Crystal, Space group, System, Theory, Remark, Result, observed
Mg₂Cd₄S₃Se₃, "P3m1, no. 156", at 2 GPa, GGA-PBEsol, -, mean electron mass 0.14 electron masses, -
In₄GaAs₂Sb₃, "Cm, no. 8", -, PET-OMat-S+D3(BJ) (machine-learned potential), -, energy of formation -0.1 eV per atom, -
NaSnP, "P4/nmm, no. 129", -, MACE-MPA-0 (machine-learned potential), -, elastic constant C11 16.43 GPa; elastic constant C12 46.52 GPa; elastic constant C13 29.62 GPa; elastic constant C33 71.36 GPa; elastic constant C44 0.29 GPa, -
Na₂SrPbS₄, "I4̄2m, no. 121", -, r²SCAN, -, energy of formation -1.2 eV per atom, -
zinc germanium nitride (ZnGeN₂), "R3̄m, no. 166", -, PBE+D3(BJ), -, calculated smallest direct gap 0.961 eV, "ZnGeN2 (Pna21): band gap 3.2 eV (powder, diffuse reflectance at room temperature)"
tellurium (Te), "Pm3̄m, no. 221", at 3 GPa, r²SCAN, -, density of states within about 0.2 eV of the Fermi level 0.536 states/eV per atom, -
scandium aluminate (ScAlO₃), "R3̄c, no. 167", at 15 GPa, GGA-PBEsol, doubtful, mean electron mass 2.02 electron masses, -
LaZn₃Si₂, "P6/mmm, no. 191", started as P63/mcm, r²SCAN, -, energy of formation -0.2 eV per atom, -
PtNi3SiGe3, Pm, -, SevenNet-l3i5 (machine-learned potential), without LO-TO splitting, top optical phonon 315 cm⁻¹, -
CoPt₂Ni₉, "P4/mmm, no. 123", -, PET-OMat-S (machine-learned potential), -, lowest optical phonon at the zone centre (negative if imaginary) 83.06 cm⁻¹, -
RbLuAsI, R3m, -, GGA-PBEsol, -, lattice constant a 4.263 Å; lattice constant c 25.06 Å; density 5.838 g/cm³; mean distance to the nearest neighbour 3.017 Å; shortest distance from Lu to its first shell of neighbours 2.727 Å; longest distance from Lu to its first shell of neighbours 2.727 Å, -
TiNiAl₂, "Pmn2₁, no. 31", -, MS2, -, density of states within about 0.2 eV of the Fermi level 0.698 states/eV per atom, -